{"compound": "Mo₅Ge₃", "space_group": "P6₃/mcm, #193", "method": "revPBE+D3", "unit-cell parameter a [angstrom]": 7.343, "c-axis lattice parameter [angstrom]": 5.056}
{"compound": "matlockite-type bismuth oxychloride", "method": "vdW-DF2", "unit-cell parameter a [angstrom]": 4.016, "c-axis lattice parameter [angstrom]": 7.729, "observed": "a = 3.89, c = 7.37 Å (bismoclite)"}
{"compound": "Ca₁₀Ge₁₆B₆O₅₁", "space_group": "Pba2, #32", "method": "optB88-vdW", "unit-cell parameter a [angstrom]": 15.198, "b lattice parameter [angstrom]": 26.517, "c-axis lattice parameter [angstrom]": 4.751}
{"compound": "rock-salt potassium bromide", "method": "r²SCAN+rVV10", "unit-cell parameter a [angstrom]": 6.540, "observed": "a = 6.59 Å (rock salt, single crystal, X-ray diffraction)"}
{"compound": "BaLiB₉O₁₅", "space_group": "R3̄c, #167", "method": "r²SCAN+rVV10", "unit-cell parameter a [angstrom]": 10.949, "c-axis lattice parameter [angstrom]": 17.022, "observed": "a = 10.964, c = 17.033 Å (293 K, diffraction)"}
{"compound": "La4FeSb2Se10", "space_group": "Pbcm", "method": "B3LYP", "unit-cell parameter a [angstrom]": 16.009, "b lattice parameter [angstrom]": 8.204, "c-axis lattice parameter [angstrom]": 14.165, "observed": "a = 15.596, b = 7.869, c = 13.96 Å (293 K, diffraction, on the paper's own axes)"}
{"compound": "AlB2-type holmium diboride", "method": "BEEF-vdW", "unit-cell parameter a [angstrom]": 3.280, "c-axis lattice parameter [angstrom]": 3.834, "observed": "a = 3.283, c = 3.815 Å (polycrystal, powder X-ray diffraction)"}
{"compound": "pyrochlore ytterbium titanate", "method": "r²SCAN+D4", "unit-cell parameter a [angstrom]": 9.993, "observed": "a = 10.034 Å (293 K, diffraction)"}
{"compound": "orthorhombic strontium hafnate", "space_group": "Pnma, #62", "method": "vdW-DF3-opt2", "unit-cell parameter a [angstrom]": 5.801, "b lattice parameter [angstrom]": 8.163, "c-axis lattice parameter [angstrom]": 5.765, "observed": "a = 4.069 Å (perovskite, on the paper's own axes)"}
{"compound": "Al₅Co₂", "space_group": "P6₃/mmc, #194", "method": "r²SCAN0", "unit-cell parameter a [angstrom]": 7.591, "c-axis lattice parameter [angstrom]": 7.448, "observed": "a = 7.656, c = 7.593 Å (D8_11)"}
{"compound": "zinc-blende CdTe", "space_group": "F-43m", "method": "LDA", "unit-cell parameter a [angstrom]": 6.410, "observed": "a = 6.48 Å (zincblende, 300 K)"}
{"compound": "rhombohedral perovskite lanthanum aluminate", "method": "RPBE", "unit-cell parameter a [angstrom]": 5.459, "c-axis lattice parameter [angstrom]": 13.303, "observed": "a = 3.78 Å (perovskite)"}
{"compound": "chromium(III) oxychloride", "space_group": "Pmmn, #59", "method": "PBE", "unit-cell parameter a [angstrom]": 3.186, "b lattice parameter [angstrom]": 3.890, "c-axis lattice parameter [angstrom]": 8.745, "observed": "a = 3.179 Å (on the paper's own axes)"}
{"compound": "disodium octaborate", "space_group": "P2₁/c, #14", "method": "HSEsol", "unit-cell parameter a [angstrom]": 8.422, "b lattice parameter [angstrom]": 17.779, "c-axis lattice parameter [angstrom]": 6.493, "lattice parameter β [degrees]": 96.83}
{"compound": "vanadium", "space_group": "Im3̄m, #229", "method": "optB86b-vdW", "unit-cell parameter a [angstrom]": 2.972, "observed": "a = 3.04 Å (bcc)"}
{"compound": "zircon erbium orthovanadate", "method": "PBE+D3", "unit-cell parameter a [angstrom]": 7.083, "c-axis lattice parameter [angstrom]": 6.249, "observed": "a = 7.095, c = 6.271 Å (single crystal, single-crystal X-ray diffraction)"}
{"compound": "Cs2TeI6", "space_group": "Fm-3m", "method": "r²SCAN+D3", "unit-cell parameter a [angstrom]": 11.749, "observed": "a = 11.7 Å"}
{"compound": "PbFeO(BO3)", "space_group": "Pnma", "method": "r²SCAN+U", "unit-cell parameter a [angstrom]": 7.125, "b lattice parameter [angstrom]": 6.010, "c-axis lattice parameter [angstrom]": 8.301, "observed": "a = 7.009, b = 5.941, c = 8.334 Å (X-ray diffraction, on the paper's own axes)"}
{"compound": "CeOs4P12", "space_group": "Im-3", "method": "optB88-vdW", "unit-cell parameter a [angstrom]": 8.153, "observed": "a = 8.063 Å (filled skutterudite, LaFe4P12 type)"}
{"compound": "InCsCl₃", "space_group": "I4/m, #87", "method": "LAK", "unit-cell parameter a [angstrom]": 17.144, "c-axis lattice parameter [angstrom]": 11.176}
{"compound": "bismuth oxyiodate", "space_group": "Pca2₁, #29", "method": "AM05", "unit-cell parameter a [angstrom]": 5.628, "b lattice parameter [angstrom]": 11.120, "c-axis lattice parameter [angstrom]": 5.712, "observed": "a = 5.658, b = 11.039, c = 5.748 Å (296 K, diffraction, on the paper's own axes)"}
{"compound": "monoclinic nickel diphosphide", "space_group": "C2/c, #15", "method": "r²SCAN-L", "unit-cell parameter a [angstrom]": 6.527, "b lattice parameter [angstrom]": 5.600, "c-axis lattice parameter [angstrom]": 5.619, "lattice parameter β [degrees]": 119.47, "observed": "a = 6.374, b = 5.616, c = 5.629 Å (single crystal, 100 K, single-crystal X-ray diffraction, on the paper's own axes)"}
{"compound": "C14 Mn₂Ta", "method": "r²SCAN+D3", "unit-cell parameter a [angstrom]": 4.935, "c-axis lattice parameter [angstrom]": 7.946, "observed": "a = 4.87, c = 7.96 Å (C14)"}
{"compound": "mercuric chloride", "space_group": "Pnma, #62", "method": "BEEF-vdW", "remark": "it relaxed far from the starting structure", "unit-cell parameter a [angstrom]": 13.357, "b lattice parameter [angstrom]": 6.703, "c-axis lattice parameter [angstrom]": 4.678, "observed": "a = 12.735, b = 5.963, c = 4.325 Å (diffraction, on the paper's own axes)"}
{"compound": "Sn₂LiAs₂", "space_group": "R3̄m, #166", "method": "r2SCAN", "unit-cell parameter a [angstrom]": 4.003, "c-axis lattice parameter [angstrom]": 25.766}
{"compound": "CsGdZnTe3", "space_group": "Cmcm", "method": "r²SCANh", "unit-cell parameter a [angstrom]": 4.461, "b lattice parameter [angstrom]": 17.017, "c-axis lattice parameter [angstrom]": 11.830, "observed": "a = 4.416, b = 16.715, c = 11.699 Å (153 K, X-ray diffraction, on the paper's own axes)"}
{"compound": "In₂HgTe₄", "space_group": "I4̄2m, #121", "method": "MS2", "unit-cell parameter a [angstrom]": 6.229, "c-axis lattice parameter [angstrom]": 12.616, "observed": "a = 6.186, c = 12.37 Å (defect stannite)"}
{"compound": "AlB2-type zirconium diboride", "method": "B3LYP", "unit-cell parameter a [angstrom]": 3.170, "c-axis lattice parameter [angstrom]": 3.581, "observed": "a = 3.16, c = 3.53 Å (AlB2 type, approximate)"}
{"compound": "zinc-blende indium arsenide", "method": "r²SCAN+D3", "unit-cell parameter a [angstrom]": 6.080, "observed": "a = 6.06 Å (300 K)"}
{"compound": "In₂Li₂SiSe₆", "space_group": "Cc, #9", "method": "AM05", "unit-cell parameter a [angstrom]": 12.712, "b lattice parameter [angstrom]": 7.466, "c-axis lattice parameter [angstrom]": 12.652, "lattice parameter β [degrees]": 109.74, "observed": "a = 12.621, b = 7.379, c = 12.58 Å (single crystal, 296 K, single-crystal diffraction, on the paper's own axes)"}
{"compound": "cubic ZrO2", "space_group": "Fm-3m", "method": "revTPSS", "unit-cell parameter a [angstrom]": 5.097, "observed": "a = 5.07 Å (fluorite)"}
{"compound": "alpha-quartz-type gallium arsenate", "method": "optB88-vdW", "unit-cell parameter a [angstrom]": 4.983, "c-axis lattice parameter [angstrom]": 11.532, "observed": "a = 4.986, c = 11.375 Å (α-quartz structure, 173 K, diffraction)"}